Simulation summary

[BLYP] wolframite-type O4ScTa (P2/c, no. 13), under biaxial strain of -3% in the (001) plane: mean atomic volume = 11.8 A^3/atom
[PET-MAD-S 1.6 (machine-learned potential)] rocksalt ClNa: mean atomic volume = 22.0 A^3/atom [measured: volume 22.19 Å³/atom (diffraction)]
[PET-OMAD-S (machine-learned potential)] trigonal CMoN2Nb2 (P3m1, no. 156) (remark: without LO-TO splitting): highest phonon wavenumber at q = 0 (without LO–TO splitting) = 662 cm^-1
[PBE0@PBE] tetragonal C3Sn (P-4m2, no. 115), under uniaxial strain of +1.6% in the [001] direction, other dimensions fixed: calculated lowest direct bandgap = 2.181 eV
[DFT-r2SCAN] rhombohedral BiNaSe2 (R-3m, no. 166): calculated bandgap energy = 1.47 eV
[PET-OMat-S (machine-learned potential)] hexagonal close-packed Zr, +2% uniaxial strain parallel to [11-20] (remark: without LO-TO splitting): highest phonon wavenumber at q = 0 (without LO–TO splitting) = 135 cm^-1
[DFT (LDA)] RbMgF3 (Pm-3m): ρ_calc = 4.394 g cm⁻³, average nearest-neighbour interatomic distance = 2.155 Å, lattice parameter a = 3.979 Å, mean distance d_avg of the 6 nearest atoms from the Mg site = 1.990 Å
[DFT-PBE] In2Ga2Se3Te (P3m1): calculated bandgap energy = 0.00 eV
[r2SCAN+D4] tetragonal In2Te5 (I4/m, no. 87): static relative permittivity = 21.2
[PET-MAD-S 1.6 (machine-learned potential)] rhombohedral ClNPbSn (R3m, no. 160): bulk modulus B0 = 33 GPa
[DFT-PBEsol] monoclinic Al2InN6Sc3 (Cm, no. 8), under biaxial strain of +1.5% in the (001) plane: longest In bond length in the first coordination shell = 2.319 Å, out-of-plane strain ε⊥ for the (001) orientation = -0.629 %
[DFT-PBEsol] half-Heusler ScAuSn (F-43m): polycrystalline longitudinal sound velocity = 4.301 km s⁻¹, transverse acoustic velocity vT in polycrystalline form = 2.331 km s⁻¹, Debye temperature from elastic wave velocities = 276.2 K
[PET-OMat-S (machine-learned potential)] tetragonal Cu3Ir3V2 (P-4m2, no. 115): bulk modulus B0 = 217 GPa
[rSCAN] tetragonal ordered PbTi0.5Hf0.5O3 (P4/mmm, no. 123) (remark: doubtful): CBM effective mass = 0.79 m0
[PBE+D3(BJ)] trigonal N2SiZn (P3m1, no. 156) (remark: without LO-TO splitting): highest phonon wavenumber at q = 0 (without LO–TO splitting) = 1009 cm^-1
[PET-OMat-S (machine-learned potential)] hexagonal GaIn2O6Sc (P-6m2, no. 187), under an applied pressure of 2 GPa: mean atomic volume = 12.5 A^3/atom
[r2SCAN+rVV10] monoclinic ordered ZrS1.25Te0.75 (Pm, no. 6) (remark: doubtful: it includes the strain energy of another functional's geometry): enthalpy of formation = -1.54 eV atom⁻¹
[revPBE] hexagonal IK10N3 (P-6m2, no. 187), +3.6% uniaxial strain parallel to [0001]: mean atomic volume = 40.6 A^3/atom
[DFT-PBEsol] monoclinic O6Pb2SnTi (P2_1/c, no. 14), under biaxial strain of +3% in the (001) plane: calculated lowest direct bandgap = 1.590 eV
[DFT-PBEsol] Ru2CoPtSi8 (R3m): density of states within about 0.4 eV of the Fermi energy = 0.366 states/eV per atom
[DFT-PBE] hexagonal N8Si3Zr3 (P-6, no. 174): CBM effective mass = 0.49 m0
[GLLB-SC] cubic BiBr6Cs2Li (Fm-3m, no. 225), -1% uniaxial strain parallel to [111]: calculated lowest direct bandgap = 5.128 eV
[PET-OMat-S (machine-learned potential)] Ruddlesden–Popper Ba3O7Sn2: wavenumber of the lowest-lying optical phonon at the Brillouin zone centre (negative if imaginary) = 67.00 cm^-1
[DFT-PBEsol] SSeSn, 2D sheet, in-plane strain: +0.8%, biaxial: calculated bandgap energy = 0.97 eV
[PET-MAD-S 1.6 (machine-learned potential)] trigonal CuFInN (P3m1, no. 156): enthalpy of formation = -0.61 eV atom⁻¹
[PET-OMat-S+D3(BJ) (machine-learned potential)] hexagonal delafossite CuO2Sc: wavenumber of the lowest-lying optical phonon at the Brillouin zone centre (negative if imaginary) = 23.58 cm^-1
[AM05] cubic NTc (Pm-3m, no. 221): density of states within about 0.2 eV of the Fermi energy = 0.656 states/eV per atom
[PBE+U] cubic Ba4NbO16V6 (I-43m, no. 217): lattice parameter a = 10.31 Å
[DFT-PBE] orthorhombic NbW (Cmme, no. 67) (remark: without LO-TO splitting): highest phonon wavenumber at q = 0 (without LO–TO splitting) = 220 cm^-1
[DFT-PBEsol] monoclinic ordered GaP0.25As0.5Sb0.25 (Cm, no. 8): wavenumber of the lowest-lying optical phonon at the Brillouin zone centre (negative if imaginary) = 45.61 cm^-1
[DFT-PBE] triclinic CaCuO12V4 (P-1, no. 2), under biaxial strain of -0.75% in the (001) plane: longest O bond length in the first coordination shell = 2.331 Å, out-of-plane strain ε⊥ for the (001) orientation = 0.277 %
[CHGNet 0.3.0 (machine-learned potential)] orthorhombic CeSi (Pnma, no. 62), -3% uniaxial strain parallel to [010]: mean atomic volume = 22.7 A^3/atom [measured: unstrained CeSi (Pnma): volume 24.42 Å³/atom (diffraction)]